- cubic FeS2: PET-OMATPES (a learned potential that was trained on r2SCAN), at its own relaxed structure and not DFT's volume 13.1 Å³ per atom; vs observed: volume = 13.25 Å³/atom (diffraction)
- CeIn3 (space group Pm-3m): rVV10 spin moment of Ce 0.82 μB; vs observed: ordered moment = 0.5 μB (cubic AuCu3 type, for Ce, neutron diffraction)
- C14 ScFe2: DFT-HSE06 spin moment of Sc 0.80 μB, spin moment of Fe 3.03 μB
- double perovskite Sr2YNbO6: B3LYP electronic permittivity 3.99
- YSAG (Y3Sc2Al3O12): r2SCAN+D3 formation energy -3.75 eV per atom
- A15 Nb3Ge: DFT-r2SCAN magnetic moment 0.13 μB per atom
- Ni2SiO4 spinel: DFT-HSE06 formation energy -2.10 eV per atom; vs observed: formation enthalpy = -1390 kJ/mol (powder, 298.15 K)
- Tm2ZnS4 (space group Pnma): BLYP lattice constant a 13.601 Å, lattice constant b 7.903 Å, lattice constant c 6.387 Å; vs observed: a = 13.308, b = 7.769, c = 6.285 Å (diffraction, on the paper's own axes)
- FeGa3 (space group P4_2/mnm): PBE0 theoretical least direct gap 2.20 eV
- CuAs2O4 (space group P4_2/mbc): DFT (LDA) (remark: in its own antiferromagnetic order) magnetic moment 0.00 μB per atom; vs observed: saturation moment per atom = 0.15 μB (tetragonal trippkeite (schafarzikite type), 1.85 K, SQUID magnetization)
- thortveitite-type Mn2P2O7 (space group C2/m): revPBE static dielectric constant 16.3; vs observed: static permittivity = 7.34 (powder, microwave dielectric measurement)
- α-spodumene (LiAlSi2O6): optB86b-vdW formation energy -2.93 eV per atom; vs observed: formation enthalpy = -3053.5 kJ/mol (α-spodumene, 298.15 K)
- rock salt YbTe: rVV10 elastic constant C33 106 GPa, elastic constant C44 18.9 GPa, elastic constant C66 18.9 GPa
- Li2ZnGe (space group F-43m): DFT-PBE theoretical band gap 0.00 eV
- tetragonal WB: DFT (LDA) volume 10.1 Å³ per atom; vs observed: volume = 10.27 Å³/atom (diffraction)
- LiSrAl3N4 (space group P-1): AM05 formation energy -1.13 eV per atom
- B2 CsBr: r2SCANh isotropic shear modulus 9.34 GPa, isotropic Young's modulus 23.3 GPa, isotropic Poisson's ratio 0.250, elastic constant C11 30.8 GPa, elastic constant C12 7.9 GPa, elastic constant C13 7.9 GPa; vs observed: shear modulus = 8.8 GPa, Young's modulus = 22 GPa, Poisson's ratio = 0.26 (cubic, 293 K, polycrystalline average calculated from single-crystal elastic data), C11 = 30 GPa (300 K), C12 = 7.8 GPa (300 K)
- Pd(IO3)2 (space group Pbca): DFT-PBEsol lattice constant a 5.696 Å, lattice constant b 6.009 Å, lattice constant c 15.157 Å; vs observed: a = 5.839, b = 6.037, c = 15.071 Å (293 K, diffraction, on the paper's own axes)
- Li2CdGeS4 (space group Pmn2_1): r2SCANh theoretical least direct gap 3.49 eV; vs observed: optical gap = 3.15 eV (powder, direct, diffuse reflectance)
- LaFe4Sb12 (space group Im-3): optB86b-vdW magnetic moment 0.06 μB per atom
- Pb3Bi(PO4)3 (space group Cc): revPBE+D3 (remark: it relaxed far from the starting structure) volume 14.9 Å³ per atom
- alpha-Sn (space group Fd-3m): vdW-DF3-opt2 (remark: without LO-TO splitting) highest zone-center phonon 176 cm⁻¹; vs observed: Sn (alpha-Sn, diamond structure, Fd-3m): highest zone-centre phonon = 197 cm⁻¹ (film, Raman spectroscopy)
- CaIrO3 (space group Cmcm): optB86b-vdW spin moment of Ir 0.28 μB
- hexagonal La2O2S: DFT-HSE06 volume 19.7 Å³ per atom; vs observed: volume = 19.70 Å³/atom (diffraction)